compound & space group & system & method & remark & atomic volume [A^3/atom] & measured \\
\hline
CuScGaTe4 & No. 16 & - & r2SCAN meta-GGA & - & 32.4 & - \\
Mg5CuIn & P4/mmm & - & DFT (PBEsol) & - & 20.7 & - \\
InSnCrF6 & P3 & - & r²SCAN+rVV10 & doubtful & 15.5 & - \\
Pt2Ni & No. 63 & - & DFT (PBEsol) & - & 13.6 & - \\
GdMnRuGe2 & I-4m2 & +2% biaxial strain in the (001) plane & DFT (PBEsol) & - & 17.4 & - \\
lanthanum diphosphide (LaP2) & No. 225 & - & DFT (PBEsol) & - & 25.1 & LaP2 (Cc): volume = 22.77 Å³/atom (diffraction) \\
CH4N2Se & No. 26 & pressurized to 2 GPa & HSE06+D3 & - & 10.4 & - \\
MgY2Ag & No. 46 & - & DFT (PBEsol) & - & 24.7 & - \\
GaAl5P5As & No. 156 & - & GFN1-xTB (tight binding) & - & 21.7 & - \\
YIn3B4O12 & No. 155 & pressurized to 16 GPa & HSE06 hybrid DFT & - & 10.3 & - \\
strontium oxide (SrO) & No. 194 & (11-20) plane strained biaxially by +2% & DFT-LDA & - & 16.5 & unstrained SrO (Fm-3m): volume = 17.01 Å³/atom (diffraction) \\
NbW4Mo5 & No. 123 & - & r²SCAN+rVV10 & - & 15.8 & - \\